First-principles data

MACE-MPA-0+D3(BJ) (machine-learned potential) predicts that In₆Ga₂Te₃Se₅ [No. 6] (biaxially strained by +1% in the (001) plane) has a strain energy per atom of 1.341 meV per atom and an average in-plane normal stress (+ tensile, − compressive) of 0.683 GPa.

DFT (r2SCAN) predicts that In3AlP2Sb2 [R3m] has a heat of formation of -0.2 eV/atom.

DFT (PBEsol) predicts that Rb₂KCrF₆ [No. 225] has a volumetric mass density of 3.688 g/cm³, a mean nearest-neighbour distance of 2.209 Å, an a of 8.781 Å and a mean distance d_avg of the 6 nearest atoms from the Cr site of 1.911 Å. In the lab, it shows a = 8.817 Å (diffraction).

DFT (PBEsol) gives NaCl-type caesium iodide (biaxially strained by +1% in the (111) plane) a lowest optical phonon frequency at Γ (imaginary shown as negative) of 60.06 cm-1, a mean clamped-ion dielectric constant of 2.866, a long-wavelength refractive index n∞ averaged over polarisation directions of 1.693 and a ne − no of -0.005. Experiment gives unstrained CsI (Pm-3m) an electronic permittivity of 3 (mid-infrared, as embedding medium) and a refractive index of 1.79 (emission peak 550 nm).